Tm3PbB (#221) | PET-OMat-S (machine-learned potential) | Hill shear modulus 56.50 GPa | modulus of elasticity (Hill average) 131.9 GPa | C11 155.8 GPa | C12 21.20 GPa | C44 50.25 GPa | isotropic Poisson ratio (VRH) 0.167
CoNiAl (#107) | LDA | orbital magnetic moment of the most magnetic element 0.028 μB
TiMo2Si3C6 (#156) | PET-OMat-S (machine-learned potential) | formation energy per atom 0.12 eV per atom
Cs2ScBr5 (P4/mmm), on the lattice of Cs2ScCl5 | r2SCAN | incompressibility 24 GPa
lithium persulfide (#225) | r2SCAN+D3(BJ) | average volume per atom 15.3 Å³ per atom
silicon(IV) selenide (#164) | HSE06+D3 | computed VBM–CBM gap 1.13 eV [experiment: SiSe2 (phase not stated): band gap 2.4 eV]
BaAgCrTe3 (P21/m), spins ferromagnetic | rSCAN | net magnetic moment μ 0.50 μ_B/atom
Tl2TeCl4I2 (I4/m) | vdW-DF3-opt1 | frequency of the lowest Γ-point optical mode (negative values denote imaginary frequencies) 24.69 cm-1
TlZnI3 (C2/m) | evGW0@r2SCAN | computed minimum direct band gap 4.835 eV | 50th-percentile optical transition energy 7.582 eV
K4HClBr2 (#10) | PET-OMAD-S (machine-learned potential) | Hill shear modulus 8.16 GPa | modulus of elasticity (Hill average) 20.50 GPa | isotropic Poisson ratio (VRH) 0.256 | longitudinal sound speed in the polycrystalline material 3.255 km/s | vt (polycrystal) 1.864 km/s | elastic Debye temperature θD 195.9 K
Sc4GeTe3 (#221), under biaxial strain of +2% in the (001) plane | LDA | DOS within ~0.2 eV of EF 0.451 states/eV per atom | energy difference ΔE with respect to the unstrained lattice 10.71 meV/atom | average in-plane stress (tensile positive) 3.742 GPa
Ca2NiPdO6 (R3) | PBEsol+U | computed VBM–CBM gap 1.16 eV
La2CdSi2 (#12) | vdW-DF-cx (remark: doubtful: it includes the strain energy of another functional's geometry) | formation energy per atom -0.58 eV per atom
CsErCdTe3 (Cmcm), -0.75% uniaxial strain along [001] | PBEsol | unit-cell edge length a 4.403 angstrom | b 17.01 angstrom | cell length c 11.49 angstrom | crystallographic density Dx 6.139 g cm⁻³ | average nearest-neighbor distance ⟨dNN⟩ 3.010 angstrom | shortest Cd nearest-neighbour distance 2.773 angstrom [experiment: CsErCdTe3 (Cmcm): a = 4.463, b = 16.812, c = 11.706 Å (293 K, diffraction, on the paper's own axes); unstrained CsErCdTe3 (orthorhombic, Cmcm): density 6.016 g/cm³ (X-ray density)]
Rb2TiWN4 (#82) | PBEsol (remark: doubtful: the cell is unstable against strain in DFT) | incompressibility 57 GPa
PbSrCrSnO6 (#216) | HSEsol | max. atomic spin moment ms 2.328 μB
In3S4 (#215) | LDA | average volume per atom 25.9 Å³ per atom [experiment: In3S4 (Fd-3m): volume 22.02 Å³/atom (diffraction)]
KH2PO3Te (#8) | r2SCAN | computed VBM–CBM gap 3.54 eV
Pt7Ge (Fm-3m) | SCAN | formation energy per atom -0.14 eV per atom
Nb2Ni (#69), chemically ordered, Fmmm | optPBE-vdW | computed VBM–CBM gap 0.00 eV
CsNaZn2P2 (#99) | MACE-MPA-0 (machine-learned potential) (remark: without LO-TO splitting) | highest phonon wavenumber at q = 0 (without LO–TO splitting) 272 cm-1
CrPt4RhP (P4/mmm) | AM05 (remark: doubtful: it includes the strain energy of another functional's geometry) | formation energy per atom -0.31 eV per atom
FeCo4In5 (P4/mmm), -0.8% uniaxial strain along [110] | SevenNet-l3i5 (machine-learned potential) | average volume per atom 15.5 Å³ per atom
TiRuAl2 (F-43m) | LDA | hole eff. mass (directional harmonic avg.) 0.608 m₀